r²SCAN run on marcasite-type P2Ru (Pnnm, #58) finished: calculated electronic band gap = 0.65 eV; vs experimental value: band gap = 1.0 eV (powder, 300 K, handbook value)
GGA-PBE run on Cd2Bi (P63/mmc), at 6 GPa finished: calculated electronic band gap = 0.00 eV
LAK run on ordered Ge0.25Si0.75O2 (C2, #5), (001) biaxial strain, ε_∥ = +2%, ε_⊥ = 0 finished: calculated electronic band gap = 5.42 eV
vdW-DF-cx run on ordered Ta0.5Nb1.5CN (I4/mmm, #139), (001) in-plane biaxial strain of -1.5% finished: calculated electronic band gap = 0.00 eV
GGA-PBEsol run on ordered MgSe0.2Te0.8 (R3m, #160) finished: calculated electronic band gap = 1.92 eV
GGA-PBEsol run on Se2Ti, 2D sheet, cell parameters taken from HfSe2 (remark: doubtful: the gap is so narrow that the bands may be crossed or inverted) finished: calculated electronic band gap = 0.02 eV
HSE run on AcCl3 (P63/m, #176), cell parameters taken from AcBr3 finished: calculated electronic band gap = 6.35 eV
HSE run on O4S3 (Pmmm, #47) finished: calculated electronic band gap = 0.00 eV